PET-MAD-S 1.6 (machine-learned potential) predicts that NaNbS<sub>2</sub> (P6<sub>3</sub>/mmc) (remark: without LO-TO splitting) has a maximum zone-center phonon frequency (no LO-TO splitting) of 406 cm-1.

DFT-PBEsol predicts that ScInGa2O6 (P-3m1) (-1% biaxial strain in the (10-10) plane) (remark: without LO-TO splitting) has a maximum zone-center phonon frequency (no LO-TO splitting) of 681 cm-1.

DFT-PBE predicts that GaN (P6<sub>3</sub>/mmc) (remark: without LO-TO splitting) has a maximum zone-center phonon frequency (no LO-TO splitting) of 576 cm-1. Measurements on GaN (F-43m) find a highest zone-centre phonon of 552 cm⁻¹.

PET-OMat-S+D3(BJ) (machine-learned potential) gives ordered Hf<sub>0.25</sub>Zr<sub>0.75</sub>Se<sub>2</sub> (P-3m1) (biaxially strained by -0.8% in the (0001) plane) (remark: without LO-TO splitting) a maximum zone-center phonon frequency (no LO-TO splitting) of 258 cm-1.

PET-OMAD-S (machine-learned potential) gives AuCuSn<sub>2</sub> (P-3m1) (uniaxial strain ∥ [0001]: -3.6%) (remark: without LO-TO splitting) a maximum zone-center phonon frequency (no LO-TO splitting) of 255 cm-1.

RPBE gives Hg2Zn2S3Se (P3m1) (remark: without LO-TO splitting) a maximum zone-center phonon frequency (no LO-TO splitting) of 308 cm-1.

PET-OMat-S (machine-learned potential) predicts that CoAs<sub>6</sub>Te<sub>2</sub> (P-62m) (remark: without LO-TO splitting) has a maximum zone-center phonon frequency (no LO-TO splitting) of 176 cm-1.

PET-OMAD-S (machine-learned potential) gives In2Ga3NAs4 (R3m) (remark: without LO-TO splitting) a maximum zone-center phonon frequency (no LO-TO splitting) of 570 cm-1.